Computed values

[HSE06 hybrid DFT] rhombohedral Zn2InBO3Cl2 (R3, no. 146): calculated E_g^dir = 4.75 eV
[HSE06 hybrid DFT] trigonal ScCuS2 (P3m1, no. 156): calculated E_g^dir = 2.76 eV, crystallographic density D_x = 3.89 g/cm³, E_compound − E_competing phases = -27 meV atom⁻¹ [experimental value: smallest direct gap 2.3 eV (optical absorption)]
[HSE06 hybrid DFT] monoclinic Rh5Sc3Pr4O18 (P21, no. 4) (remark: 4f levels left out): calculated E_g^dir = 2.57 eV
[HSE06 hybrid DFT] tetragonal Y2CeO4Cl2 (I4/mmm, no. 139): calculated E_g^dir = 3.99 eV
[HSE06+D3] orthorhombic HgAg2TeI2 (Cmc21, no. 36): calculated E_g^dir = 2.42 eV, crystallographic density D_x = 6.82 g/cm³, E_compound − E_competing phases = 24 meV atom⁻¹
[HSE06 hybrid DFT] ArAs2 (P63/mmc): calculated E_g^dir = 2.77 eV
[HSE06 hybrid DFT] orthorhombic ScCa2RbO4 (Cmmm, no. 65): calculated E_g^dir = 4.74 eV
[HSE06 hybrid DFT] orthorhombic BeLi6O4 (Cmcm, no. 63): calculated E_g^dir = 7.07 eV
[HSE06 hybrid DFT] cubic RbAsF7B (P213, no. 198): calculated E_g^dir = 8.12 eV
[r²SCAN+rVV10] tetragonal Pb2GaCs (P4/mmm, no. 123): calculated E_g^dir = 0.42 eV
[HSE06 hybrid DFT] tetragonal CrSBr (chromium sulfide bromide) (P42/mmc, no. 131): calculated E_g^dir = 1.39 eV [experimental value: CrSBr (Pmmn): optical gap 1.34 eV (295 K, exciton resonance from polarised reflectance)]
[HSE06 hybrid DFT] hexagonal HfRaS3 (P63/mmc, no. 194): calculated E_g^dir = 0.99 eV
[HSE06+D3] PbSnI4 (Pmm2): calculated E_g^dir = 1.96 eV, calculated E_g^SOC = 1.51 eV, crystallographic density D_x = 5.73 g/cm³, E_compound − E_competing phases = 43 meV atom⁻¹
[HSE06+D3] Sc3AsSe2Cl2 (Immm): calculated E_g^dir = 1.17 eV, crystallographic density D_x = 4.02 g/cm³, E_compound − E_competing phases = 40 meV atom⁻¹
[HSE06 hybrid DFT] orthorhombic Au2BaGeSe4 (I222, no. 23): calculated E_g^dir = 1.04 eV
[HSE06 hybrid DFT] tetragonal Ga2CaTe4 (I422, no. 97): calculated E_g^dir = 1.17 eV, calculated E_g^SOC = 0.67 eV
[r2SCAN meta-GGA] monoclinic Na2BrO3Cl (Pm, no. 6): calculated E_g^dir = 0.69 eV
[HSE06 hybrid DFT] Sn2(BO3)I (P321): calculated E_g^dir = 3.15 eV
[HSE06 hybrid DFT] beta-platinum dioxide (Pnnm, no. 58): calculated E_g^dir = 2.04 eV, crystallographic density D_x = 11.90 g/cm³, E_compound − E_competing phases = -126 meV atom⁻¹ [experimental value: PtO2 (phase not stated): density 10200 kg/m³, or 10.2 g/cm³ (298 K)]
[r2SCAN meta-GGA] cubic CaZrF6 (Fm-3m): calculated E_g^dir = 7.70 eV
[HSE06 hybrid DFT] monoclinic PdNaRbO2 (P21/m, no. 11): calculated E_g^dir = 3.58 eV
[HSE06 hybrid DFT] rhombohedral AlGaO3 (R3m, no. 160): calculated E_g^dir = 4.91 eV, crystallographic density D_x = 5.07 g/cm³, E_compound − E_competing phases = 57 meV atom⁻¹ [experimental value: AlGaO3 (alloy, R-3c): band gap 6.45 eV (film, XPS energy-loss onset)]
[HSE06+D3] Zn4Se2I3Br (Pmm2): calculated E_g^dir = 2.97 eV, crystallographic density D_x = 5.14 g/cm³, E_compound − E_competing phases = 8 meV atom⁻¹
[HSE06+D3] triclinic C4H2N2 (P-1, no. 2): calculated E_g^dir = 4.80 eV, crystallographic density D_x = 1.31 g/cm³, E_compound − E_competing phases = 493 meV atom⁻¹